We ran GW (G0W0@PBE) on cubic CaF$_{2}$ (at 2.5 gigapascals) and found that its calculated lowest direct band-gap energy E$_{dir}$ is 11.23 eV. In experiments on CaF2 (Fm-3m) at ambient pressure, the smallest direct gap is 12.1 eV (far-UV reflectance). When Li2Ca4HgCd (space group R-3m) is calculated with GGA-PBEsol, the lattice parameter a is 5.360 Å, the unit-cell parameter c is 26.30 Å, the crystallographic density D$_{x}$ is 3.709 g/cm³ and the mean nearest-neighbor separation is 3.260 Å. When anatase-type SnO2 (space group I41/amd) is calculated with HSE, the calculated lowest direct band-gap energy E$_{dir}$ is 3.749 eV. When SnO2 (tetragonal, P42/mnm) is measured, the band gap is 3.6 eV. When C15 CeMg$_{2}$ (space group #227) is calculated with r²SCAN+rVV10, the net magnetization is 0.4 μB per atom.